BaLaZr₃Os₂SnS [P4/nmm, tetragonal], (001) facet | r²SCAN | specific surface energy: 0.39 J/m2
SrCdHf₂O₆ [Pmc2₁, orthorhombic], (010) facet | the study of adsorption in HSE06 (starting from r2SCAN's structures) | ΔE_F* (HSE06): 0.51 eV
Y₇AlW₈O₃₂ [P1, triclinic] | r2SCAN+U | K0: 152 GPa
Hg₄SeS₃ [Pmn2₁, orthorhombic] | r2SCAN+rVV10 | volumetric mass density: 7.68 g cm⁻³ | energy relative to competing phases: 42 meV per atom | cohesive energy per atom: 2.07 eV/atom
SiC [P6₃, hexagonal] | GW (G0W0 from r2SCAN) | calculated energy band gap: 3.72 eV [expt.: SiC (6H, P63mc): band gap 3.0 eV (indirect)]
K2Na3In4I9 [I4/mmm], interstitial H | the study of a defect (r2SCAN+rVV10, against HSE06's band edges) | formation energy of the defect with the Fermi level at mid-gap, under growth conditions that favour it: 1.33 eV
Rb2B3C13 [P6/mmm] | r²SCAN | K0: 97 GPa
La₂SiO₄Te [Pbcm, orthorhombic] | HSE06 | calculated minimum vertical gap between the valence and conduction bands: 3.12 eV | calculated band-gap energy (incl. SOC): 3.04 eV
Ta₆W₅Sn₂ [P4/mmm, tetragonal], compare: mixture | PBEsol | PBEsol band gap: 0.00 eV
Rb₂VSe₃ [C2/m, monoclinic], (11-1) facet | r2SCAN+rVV10 | specific surface energy: 0.22 J/m2
ThSb [Fm-3m, cubic] | r2SCAN+rVV10 | atomic volume: 32.0 A^3/atom [expt.: volume 31.52 Å³/atom (diffraction)]
Mg15BeGe16Sb31P [P1] | HSEsol | magnetic moment per atom: 0.00 μB per atom
In2Zr6P3S6 [R-3] | r²SCAN | volumetric mass density: 4.69 g cm⁻³ | energy relative to competing phases: 19 meV per atom | cohesive energy per atom: 5.41 eV/atom | total DOS at the Fermi energy: 0.30 per eV per atom
YbRh₃Ge₂ [Imma, orthorhombic] | r²SCAN | volumetric mass density: 10.37 g cm⁻³ | energy relative to competing phases: -10 meV per atom | cohesive energy per atom: 5.17 eV/atom | total DOS at the Fermi energy: 1.00 per eV per atom
Cd₄Al₆O₁₃ [R-3, rhombohedral] | HSE06 | calculated energy band gap: 2.90 eV
CsTh₂TeSe₂ [P-3m1, trigonal], (01-12) facet | r²SCAN | specific surface energy: 0.39 J/m2
tetragonal Bi₄Ti₃O₁₂ | HSE06 | calculated minimum vertical gap between the valence and conduction bands: 3.60 eV | calculated band-gap energy (incl. SOC): 2.31 eV | volumetric mass density: 8.24 g cm⁻³ | energy relative to competing phases: 63 meV per atom [expt.: density 7.96 g/cm³ (tetragonal); Bi4Ti3O12 (phase not stated): band gap 2.9 eV]
Sr₃ZnTe₄ [P-42₁c, tetragonal], (102) facet | r²SCAN | specific surface energy: 0.39 J/m2
Sc2PdSb2 [R3m], compare: mixture | BEEF-vdW against the same mixture relaxed again | E(compound) − E(competing-phase mixture) in BEEF-vdW: 55 meV per atom
Zr₄Mn₃Fe₃CoRu [P3m1, trigonal], (01-12) facet | r²SCAN | specific surface energy: 2.28 J/m2
Mg₇MnInGa₇Al₈O₃₂ [P1, triclinic] | r²SCAN | volumetric mass density: 4.68 g cm⁻³ | energy relative to competing phases: 14 meV per atom | cohesive energy per atom: 5.58 eV/atom
BaLuGaSe₄ [Pnma, orthorhombic] | r2SCAN+rVV10 | volumetric mass density: 5.28 g cm⁻³ | energy relative to competing phases: 75 meV per atom | cohesive energy per atom: 4.62 eV/atom
BiTcO₅ [P-1, triclinic] | rev-vdW-DF2 | calculated energy band gap: 1.73 eV
LiMgAl₄V₆O₁₆ [R3m, rhombohedral] | r²SCAN (remark: the magnetic order is undecided) | magnetic moment per atom: 0.18 μB per atom
Co4Al5Si [P3m1] | r²SCAN | E_f: -0.39 eV/atom
CoNiSi₂ [P2₁, monoclinic], (100) facet, ISPIN = 1 | PBEsol | work function Φ: 4.83 eV
N₂S₄O₂ [P-1, triclinic] | r2SCAN+rVV10 | E_f: -0.11 eV/atom
K₃Mo₄O₁₂ [C2/m, monoclinic] | r2SCAN+U | K0: 29 GPa
In₃Ga₅O₁₂ [Ia-3d, cubic] | r²SCAN | magnetic moment per atom: 0.00 μB per atom
Zn₂TeSe [R3m, rhombohedral] | HSE06+D3 | magnetic moment per atom: 0.00 μB per atom
MgPo [F-43m, cubic] | r2SCAN+rVV10 | magnetic moment per atom: 0.00 μB per atom
Ir₃O₇ [P2₁/c, monoclinic] | r²SCAN | atomic volume: 11.0 A^3/atom